Calculated properties

HSE06@PBE gives calcite-type indium(III) borate a calculated Eg (direct) of 5.136 eV.
GFN1-xTB (tight binding) gives Mo2S3Se [P3m1, No. 156] (under uniaxial strain of +3.6% in the [1-100] direction) (remark: doubtful: it relaxed to a cell whose proportions differ from the given one's by over 8%) a calculated Eg (direct) of 0.799 eV.
PBE0@PBE predicts that NaAgCl2 [P4/mmm] (+2.4% biaxial strain in the (110) plane) has a calculated Eg (direct) of 5.494 eV.
LDA gives 3R-moly disulfide [R3m, No. 160] (under uniaxial strain of -1% in the [0001] direction) a calculated Eg (direct) of 1.831 eV.
LDA predicts that Cs3RbLi2In2Cl12 [R3m] has a calculated Eg (direct) of 3.116 eV.
HSE06 predicts that AlGaSc2O6 [P-6m2, No. 187] (biaxial ε∥ = -3.6%, (0001) plane) has a calculated Eg (direct) of 5.259 eV.
PBE+D3(BJ) gives CdLi2GeO4 [C2/m, No. 12] a calculated Eg (direct) of 2.062 eV.
PBE+D3(BJ) predicts that Cs2NaAuCl6 [I4/mmm] (+1.2% biaxial strain in the (110) plane) has a calculated Eg (direct) of 0.936 eV.
PBE predicts that GaAlIn2O6 [R3, No. 146] has a calculated Eg (direct) of 2.410 eV.
HSE06@PBE gives Ga2LiNaSe4 [C2221, No. 20] (constrained to the NaLiAl2Se4 lattice) a calculated Eg (direct) of 2.852 eV.
PBE predicts that GeSiC2 [P-4m2, No. 115] (-2.25% equibiaxial strain in (001), other strain components zero) has a calculated Eg (direct) of 1.917 eV.
HSE06@PBE gives Ge3ZrO8 [Amm2, No. 38] a calculated Eg (direct) of 3.659 eV.
PBE gives Au2Na4SbAs [Amm2, No. 38] (biaxial ε∥ = +0.75%, (100) plane) a calculated Eg (direct) of 0.349 eV.
PBEsol gives AlNbO4 [P21/c] (at 9 GPa) a calculated Eg (direct) of 2.290 eV.
HSE06@PBE predicts that LuSi2NbO8 [I-4m2, No. 119] (biaxial ε∥ = +3%, (001) plane) has a calculated Eg (direct) of 4.927 eV.
HSE06+D3(BJ) gives Hg3CdMg2O6 [R3, No. 146] (biaxial ε∥ = -1%, (0001) plane) a calculated Eg (direct) of 0.755 eV.
HSE06@PBE gives CsPbF3 [I4/mcm] a calculated Eg (direct) of 4.204 eV.
PBE0@PBE gives Ba2RbCsCl6 [P4/mmm, No. 123] (constrained to the CsRbPb2Cl6 lattice) a calculated Eg (direct) of 6.523 eV.
PBE0@PBE predicts that Ge5HfN8 [Pm] has a calculated Eg (direct) of 3.557 eV.
HSE06@PBE predicts that Ta2O5 [Cm] (+3% uniaxial strain along [001]) has a calculated Eg (direct) of 4.934 eV. In the lab, unstrained Ta2O5 (Amm2) shows a band gap of 4.0 eV (powder, diffuse reflectance).
HSE06@PBE predicts that Li4C2PN3 [Amm2] (-1.2% uniaxial strain along [001]) has a calculated Eg (direct) of 2.911 eV.
GW (G₀W₀@PBE) gives rock-salt LiCl [Fm-3m] (-2% biaxial strain in the (110) plane) a calculated Eg (direct) of 9.271 eV. In the lab, unstrained LiCl (rock salt, Fm-3m) shows a band gap of 9.4 eV (mostly low-temperature values).
GW (G₀W₀@LDA) predicts that cubic barium metatitanate [Pm-3m, No. 221] has a calculated Eg (direct) of 3.282 eV. In experiments on it, the band gap is 3.41 eV (thermal gap from high-temperature equilibrium conductivity (above 600 C), conductivity minimum vs PO2).
GW (G₀W₀@PBE) gives Sn2PbBaO6 [Amm2, No. 38] (biaxial ε∥ = +1%, (001) plane) a calculated Eg (direct) of 2.877 eV.
GW (G₀W₀@PBE) gives hafnium titanate [I-4m2, No. 119] (+2.4% equibiaxial strain in (001), other strain components zero) a calculated Eg (direct) of 4.130 eV.
HSEsol predicts that rhombohedral perovskite lanthanum aluminium oxide has a calculated Eg (direct) of 5.526 eV. When it is measured, the band gap is 5.6 eV (perovskite).
r²SCAN predicts that TiSiC2 [R3m, No. 160] (biaxial ε∥ = +1.5%, (0001) plane) has a calculated Eg (direct) of 1.712 eV.
HSE06@PBE predicts that MoWTe4 [P-6m2, No. 187] (biaxial ε∥ = -2.4%, (0001) plane) has a calculated Eg (direct) of 1.552 eV.
r2SCAN+SOC predicts that K2Mg2SbBi [P4mm, No. 99] has a calculated Eg (direct) of 0.906 eV.
HSE06@PBE predicts that MoWS2Se2 [Cm, No. 8] (under uniaxial strain of +0.8% in the [010] direction) has a calculated Eg (direct) of 1.822 eV. Experimentally, MoWS2Se2 (alloy, P63/mmc) has an optical gap of 1.74 eV (nanostructure, UV-Vis absorbance).
LDA gives Mg4H2O5 [P-3m1, No. 164] (under uniaxial strain of +0.5% in the [1-100] direction) a calculated Eg (direct) of 4.170 eV.
HSE06 predicts that scandium(III) nitride [P63mc, No. 186] (constrained to the InN lattice) has a calculated Eg (direct) of 4.193 eV. As measured, unstrained ScN (rock-salt, Fm-3m) has a smallest direct gap of 2.1 eV.